We ran r²SCAN+rVV10 on zinc-blende magnesium sulfide and found that its density is 2.09 g/cm³, its energy above competing phases is 56 meV/atom and its cohesive energy is 4.08 eV/atom. In experiments on MgS (Fm-3m), the cohesive energy is 185 kcal/mol, or 4.01 eV per atom (six-coordinate structure). In experiments on MgS (cubic, Fm-3m), the density is 2.68 g/cm³ (298 K). We ran r²SCAN+rVV10 on orthorhombic indium monosulfide and found that its volume is 23.7 Å³/atom. As measured, it has a volume of 23.29 Å³/atom (diffraction). We ran r²SCAN+rVV10 on monoclinic Cd₄SiSe₆ (Cc) and found that its density is 5.52 g/cm³, its energy above competing phases is -15 meV/atom and its cohesive energy is 3.08 eV/atom. As measured, it has a density of 5.543 g/cm³ (monoclinic, calculated from X-ray cell). When Sc2Si2O7 (P21/c) is calculated with DFT (r2SCAN), the lattice thermal conductivity along a at 300 K by the Boltzmann equation in r2SCAN is 7.99 W/(m K), the lattice thermal conductivity along b at 300 K by the Boltzmann equation in r2SCAN is 7.46 W/(m K), the lattice thermal conductivity along c at 300 K by the Boltzmann equation in r2SCAN is 8.20 W/(m K), the free path beyond which half of the heat is carried at 300 K by the Boltzmann equation in r2SCAN is 53.5 nm, the mean lattice thermal conductivity with one isotope of each element at 300 K by the Boltzmann equation in r2SCAN is 7.94 W/(m K) and the share of the heat-carrying phonons' scattering that is by four-phonon collisions at 300 K by the Boltzmann equation in r2SCAN is 9.0 %. In the lab, Sc2Si2O7 (C2/m) shows a thermal conductivity of 9.3 W/(m K) (polycrystal, 295 K, steady-state thermoreflectance). We ran r²SCAN+U on orthorhombic ZnGa₂O₄ (zinc gallate) (Imma) and found that its volume is 10.3 Å³/atom. We ran r²SCAN+rVV10 on triclinic Mg₂Zr₅O₁₂ (P1̄) and found that its bulk modulus is 184 GPa. When tetragonal thallium indium ditelluride (110) (I4/mcm) is calculated with DFT (r2SCAN) (remark: may be polar), the surface energy is 0.45 J/m2. We ran DFT (r2SCAN) on monoclinic CuGa₃As₂Te₂ (001) (C2) and found that its surface energy is 0.54 J/m2. We ran DFT (r2SCAN) on rhombohedral LiV₃O₆ (R3) and found that its energy of formation is -2.61 eV/atom. When MoSi2-type Ti₂Zn (I4/mmm) is calculated with rev-vdW-DF2, the energy of formation is -0.16 eV/atom. We ran DFT (r2SCAN) on orthorhombic silver indium sulfide and found that its density is 4.83 g/cm³, its energy above competing phases is -31 meV/atom and its cohesive energy is 3.37 eV/atom. As measured, AgInS2 (chalcopyrite, I-42d) has a density of 4.97 g/cm³. We ran hybrid DFT (HSE06) on tetragonal Al₂SbP (I4̄2d) and found that its volume is 24.5 Å³/atom. We ran r²SCAN+rVV10 on rock-salt SrO (Fm-3m) and found that its net moment is 0.00 μB/atom. When kochkarite (PbBi₄Te₇) is calculated with HSE06+D3, the volume is 32.4 Å³/atom. We ran r²SCAN with independent particles and HSE06's gap, at 589 nm on orthorhombic Al₂GeO₄ (Ama2) (gap: HSE06, wavelength: 589, thickness: 500) and found that its refractive index at 589 nm, if that lies below the direct gap is 1.782 and its birefringence at 589 nm, if that lies below the direct gap is 0.103. When orthorhombic Ho₃As₂S (Immm) is calculated with DFT (r2SCAN), the energy of formation is -2.01 eV/atom.